In experiments on unstrained CuCrO2 (R-3m), the volume is 10.91 Å³/atom (diffraction). cuprous chromite [#63] (-3% uniaxial strain along [100]) was studied in optPBE-vdW, where its average volume per atom equals 10.9 Å3/atom.
Within HSE06, Rb4Li2BiSb [Amm2] (-3% uniaxial strain along [001]) (remark: without LO-TO splitting) is found to have a highest phonon wavenumber at q = 0 (without LO–TO splitting) of 438 cm^-1.
hexagonal vanadium diboride (+1.5% uniaxial strain along [0001]) was studied in PBEsol, where its density of states within about 0.2 eV of the Fermi energy equals 0.415 states/eV per atom, its ⟨v$_{F}$⟩ equals 4.839 10⁵ m/s, its strain energy E$_{s}$ equals 2.336 meV/atom and its uniaxial stress (tension positive) equals 6.824 GPa.
Within HSE06, ε-tricobalt nitride (+1.5% uniaxial strain along [0001]) (remark: doubtful: the cell isn't fully relaxed) is found to have a magnetic moment of 1.52 Bohr magnetons per atom.
Ba$_{2}$IrZnN [#123] (-2% uniaxial strain along [110]) was studied in r²SCAN, where its lattice parameter a equals 5.788 angstrom, its c equals 3.771 angstrom, its mass per unit volume equals 7.184 g/cc, its average nearest-neighbour interatomic distance equals 2.603 angstrom, its minimum first-shell coordination distance d$_{min}$ of Ba equals 2.894 angstrom and its longest Ba–neighbour distance in the first coordination sphere equals 2.894 angstrom.
Within LDA, SrSbNO$_{2}$ [#46] (remark: doubtful: it includes the strain energy of another functional's geometry) is found to have an E$_{f}$ of -1.68 eV/atom.
Within r²SCAN, anti-Ruddlesden–Popper Ca$_{4}$As$_{2}$O is found to have a G$_{VRH}$ of 45.68 GPa, a modulus of elasticity (Hill average) of 110.2 GPa, a stiffness matrix element C11 of 138.8 GPa, a stiffness matrix element C12 of 22.03 GPa and a stiffness matrix element C13 of 30.38 GPa.
Cs$_{2}$CaS$_{2}$O$_{8}$ [#166] was studied in MACE-MPA-0 (machine-learned potential), where its average volume per atom equals 16.6 Å3/atom.
Mg$_{2}$Zn$_{2}$SSe$_{3}$ [#160] (on the lattice of Cd2Zn2SSe3) was studied in GW (G0W0@HSE06), where its computed direct band gap equals 3.177 eV.
MgCd2ZnSe4 [Pm] (at 1 GPa) was studied in LDA, where its average volume per atom equals 25.2 Å3/atom.
Within vdW-DF3-opt2, WCo$_{3}$Si$_{4}$ [#146] is found to have a density of states within about 0.2 eV of the Fermi energy of 0.727 states/eV per atom.
WMoTeS2Se [Pm] was studied in r2SCAN+rVV10, where its mass per unit volume equals 7.321 g/cc, its average nearest-neighbour interatomic distance equals 2.476 angstrom, its lattice parameter a equals 5.675 angstrom, its length of lattice vector b equals 3.293 angstrom, its c equals 13.51 angstrom and its conventional unit cell angle β equals 98.53 °.
Within PBEsol, Sr$_{3}$S$_{2}$Se [#164] is found to have a hole effective mass (harmonic mean over directions) of 0.511 m0, a G$_{VRH}$ of 32.65 GPa, a modulus of elasticity (Hill average) of 80.57 GPa, a stiffness matrix element C11 of 91.40 GPa and a stiffness matrix element C12 of 25.84 GPa.
Within optB88-vdW, CdCuOS [#129] (+0.75% biaxial strain in the (100) plane) is found to have a density of states within about 0.2 eV of the Fermi energy of 0.341 states/eV per atom, a strain energy E$_{s}$ of 0.351 meV/atom and an average in-plane stress (tensile positive) of 0.580 GPa.
LiAgAl$_{2}$Te$_{2}$Se$_{2}$ [#5] was studied in HSE06, where its E$_{f}$ equals -0.81 eV/atom.
Within PET-OMAD-S (machine-learned potential), CuGePS [#160] is found to have a softest optical mode frequency at q = 0 (negative if unstable) of 66.21 cm^-1, an isotropic average of the lattice thermal conductivity tensor at room temperature of 17.78 W/(m K), a κ$_{lat}$ ⊥ c at room temperature of 18.15 W/(m K), a κ$_{L}$ along the c axis at room temperature of 17.03 W/(m K) and a mean phonon thermal conductivity κ$_{ph}$ at room temperature, excluding phonon-isotope scattering of 18.46 W/(m K).